Simulation summary

Formula & Space group & Functional & Aggregate compressional wave velocity VP [km/s] & Transverse sound velocity vt of the polycrystalline aggregate [km/s] & Debye temperature ΘD from the average sound velocity [K] & experiment \\
\hline
Nb3Ir & Pm-3n & PET-OMAD-S (machine-learned potential) & 5.227 & 2.700 & 352.0 & Debye temperature = 377 K (calorimetric, specific heat) \\
SrMgIn2 & Fm-3m & PBEsol & 3.209 & 1.596 & 178.4 & - \\
NiPd2Sn & P4/mmm & PBEsol & 5.015 & 2.564 & 349.2 & - \\
Ba3SrPd4Ag2 & C2 & PBEsol & 3.329 & 1.645 & 187.7 & - \\